Sr2Au2AsPO8 (Amm2, orthorhombic); HSE06; calculated band gap 2.81 eV
discandium trisulfide (Sc2S3) (C2/m, monoclinic); DD-r2SCANH; calculated band gap 2.29 eV [measured: Sc2S3 (Fddd): band gap 2.53 eV (powder, diffuse reflection spectroscopy)]
diindium trisulfide (In2S3) (I41md, tetragonal); AM05; volume 31.0 Å³ per atom [measured: In2S3 (R-3c): volume 21.83 Å³/atom (diffraction)]
ScYN2 (Pmmn); revPBE0+SOC; calculated smallest direct gap 1.712 eV
ScVO3 (R3c, rhombohedral); PBEsol; formation energy -2.94 eV per atom
BaPbI (R-3m), +3% uniaxial strain along [11-20]; rVV10; lowest optical phonon at the zone centre (negative if imaginary) 38.06 cm⁻¹
KRbCrH5 (Pmmm, orthorhombic); HISS (remark: not the ground state); hole mass (harmonic mean over directions) 1.023 m_e; shear modulus (Hill average) 14.74 GPa; Young's modulus (Hill average) 35.93 GPa; highest zone-centre vibration of the computed cell 1577 cm⁻¹; largest spin moment on one atom 2.410 μB; energy of mixing from Rb2CrH5 and K2CrH5 in the P4/mmm structure 0.013 meV/atom
MgMnC2O6 (R-3, rhombohedral), biaxially strained by -1.5% in the (10-10) plane, cell otherwise fixed; HSE06; calculated band gap 5.41 eV